First-principles data

crystal  symmetry  theory  remark  result  experiment
orthorhombic Sr2BN2Cl  Pnma  r²SCAN  -  formation energy per atom -1.71 eV per atom  -
Ruddlesden-Popper Ca3Ti2O7  -  HSE  -  net magnetic moment μ 0.00 Bohr magnetons per atom  -
trigonal CrMnSb2  P-3m1  r²SCAN  -  formation energy per atom -0.19 eV per atom  -
CeFe3B2  Cmmm  r2SCAN with spin-orbit coupling, self-consistent  -  K (self-consistent r2SCAN+SOC) 0.49 MJ/m³; self-consistent r2SCAN magnetic anisotropy energy per magnetic atom 0.071 meV  -
tetragonal LiHg2GaS4  I-42m  r2SCAN+rVV10  -  cell volume per atom 22.6 A^3/atom  -
orthorhombic K2VO3  Cmcm  r2SCAN+U  the magnetic order is undecided  net magnetic moment μ 0.17 Bohr magnetons per atom  -
orthorhombic KClO2  Cmcm  diffusion Monte Carlo on cohesion (with LDA's fixed nodes)  -  E_coh (DMC) 2.58 eV per atom  -
cubic AgI  F-43m  r²SCAN  -  cell volume per atom 35.5 A^3/atom  volume = 34.31 Å³/atom (diffraction)